Computed values

* Si2ON2 (Cmc21): DFT-r2SCAN formation enthalpy -1.9 eV atom⁻¹ [experiment: formation enthalpy = -888 kJ/mol (powder, 298.15 K, Knudsen-cell mass spectrometry)]
* full-Heusler Pd<sub>2</sub>LiSi: PBEsol with the coupling to phonons Sommerfeld coefficient 5.76 mJ/(mol K²)
* BaSrTi2O6 (Pmm2): DFT-r2SCAN volume 12 Å³ per atom
* Pd<sub>2</sub>YNa (Fm-3m, no. 225): DFT-r2SCAN volume 20 Å³ per atom
* LiBr·H<sub>2</sub>O (Pmma, no. 51): DFT-r2SCAN optical dielectric constant 2.82
* AcBN<sub>2</sub> (Cmc2<sub>1</sub>, no. 36): DFT-HSE06 calculated E<sub>gap</sub> 3.0 eV
* CuYOSe (P4/nmm, no. 129): HSE06+D3 volume 16 Å³ per atom
* diboron trioxide-II: DD-r²SCANH bandgap difference (lowest direct − fundamental, DD-r2SCANH) 0.22 eV